formula	space group	system	theory	remark	result	observed
MgAg2Cu	I4/mmm	(100) facet, 10.0-Å-thick slab	r²SCAN+D3(BJ)	-	work function 4.02 eV	-
MnAl	Pmma	-	PBEsol+SOC	-	density of states within about 0.4 eV of the Fermi level 0.667 states/eV per atom; largest spin moment on one atom 2.262 μB; largest orbital moment on one atom, in size 0.029 μB	MnAl (τ, P4/mmm): ordered moment = 1.94 μB (for Mn)
BeAg2SiTe4	I-4	Si-site In (InSi), site fraction 1/4	GGA-PBEsol	-	substitution energy -0.17 eV	-
WIr8	I4/mmm	(001) facet, 5.8-Å-thick slab	PET-MAD-S 1.6 (machine-learned potential)	-	surface energy 3.24 J/m2	-
Ba2SrO3	Immm	-	r²SCAN	-	calculated widest gap near the Fermi level 2.575 eV; calculated gap between filled and empty levels 2.575 eV	-
NaBa2RuO6	-	(110) film, about 12 Å thick	HSE	-	ionization energy 5.81 eV	-
BaSr3In4P4	I4mm	-	GGA-PBEsol	-	bulk modulus 38 GPa	-
NaC	Immm	-	r²SCAN+D3(BJ)	-	volume 17.2 Å³/atom	volume = 18.05 Å³/atom (diffraction)
SmSeO3Cl	Pnma	-	MACE-MPA-0 (machine-learned potential)	-	energy of formation -2.18 eV/atom	-
ZrRhAg2	I4/mmm	(100) surface, 7.6 Å film	SG4	-	density of states within about 0.2 eV of the Fermi level 0.533 states/eV per atom	-
Cd3Hg2SeTe4	R3m	(11-20) surface, 4.5 Å film	r²SCAN	-	calculated smallest direct gap 1.981 eV	-
BeCdSe2	I-42d	-	GGA-PBEsol	-	volume 21.7 Å³/atom	-
Pb3Sn2S4Se	Imm2	neutral Sn vacancy (VSn) (site 2 of 2), 30-site supercell, all Δμ = 0 relative to the elemental phases	GGA-PBEsol	-	defect formation energy 1.26 eV	-
Zn4STe3	R3m	-	HSE	-	calculated widest gap near the Fermi level 1.399 eV; calculated gap between filled and empty levels 1.399 eV	-
Ga14Se7BiTe13	P1	-	rev-vdW-DF2	-	calculated widest gap near the Fermi level 0.869 eV; calculated gap between filled and empty levels 0.000 eV	-
Mg3ZnAl3	P6_3/m	-	GGA-PBEsol	doubtful	density of states within about 0.4 eV of the Fermi level 0.370 states/eV per atom	-
Zn2SnGeW2O12	P-3	-	r²SCAN	doubtful	hole mass (harmonic mean over directions) 3.796 m_e	-
Cd2SeTe	Pmn2_1	(010) facet, 8.9-Å-thick slab	HSE06@PBE	-	calculated smallest direct gap 2.001 eV	-
InGa3PAs3	R3m	(11-20) surface, 10.1 Å film	AM05	-	ionization energy 4.89 eV	-
Zr4S7Se	Cm	-	r²SCAN+D3(BJ)	-	calculated smallest direct gap 1.062 eV	-
PbS	P63/mmc	(11-20) surface, 8.1 Å film	HSE	-	calculated band gap 1.46 eV	bulk PbS (Fm-3m): band gap = 0.41 eV (powder, diffuse reflectance)
ZrCu9Zn2	C2/m	neutral Zr antisite on the Zn site (ZrZn), 36-site supercell	r²SCAN	-	mean outward shift of the defect site's first shell of neighbours 0.041 Å; largest shift of a host atom 0.293 Å	-
Y2Pt6Si	R-3m	(0001) surface, 11.5 Å film	GGA-PBEsol	-	density of states within about 0.2 eV of the Fermi level 0.393 states/eV per atom	-
Mg4Pt2InAl	P-6m2	In-site Cd (CdIn), site fraction 1/4	TM	-	density of states within about 0.4 eV of the Fermi level 0.332 states/eV per atom	-